Computed values

cubic Ga1 Pd1 Ru1 Zr1 in F-43m was studied in r2SCAN-L, where its volume equals 16.1 Å³/atom.
Ga2B4As3Sb3 in P3m1 was studied in r2SCAN+SOC, where its volume equals 18.9 Å³/atom.
cubic Ga1 Ni4 Ti1 in F-43m was studied in r²SCAN, where its density equals 8.171 g/cm³, its mean distance to the nearest neighbour equals 2.464 Å, its lattice constant a equals 6.592 Å and its mean distance from the Ti site to its 16 nearest neighbours equals 2.763 Å.
rhombohedral Cd2 Hg2 Se3 Te1 in R3m was studied in PET-OMAD-S (machine-learned potential), where its lowest optical phonon at the zone centre (negative if imaginary) equals 17.98 cm⁻¹.
tetragonal Ba1 In1 Sr2 in P4mm was studied in r²SCAN, where its volume equals 47.4 Å³/atom.
hexagonal magnesium boronitride (biaxially strained by -0.75% in the (0001) plane) was studied in HSE, where its volume equals 12.2 Å³/atom. Measurements on unstrained Mg3BN3 (P63/mmc) find a volume of 12.46 Å³/atom (diffraction).
orthorhombic Mo1 Ni1 Si3 Zr1 in Amm2 (constrained to the ZrHfNiSi3 lattice) was studied in HSE, where its density of states within about 0.2 eV of the Fermi level equals 0.347 states/eV per atom.
Within r²SCAN, rhombohedral B2 Ba1 O6 Pb1 in R-3 is found to have a lowest optical phonon at the zone centre (negative if imaginary) of 79.12 cm⁻¹.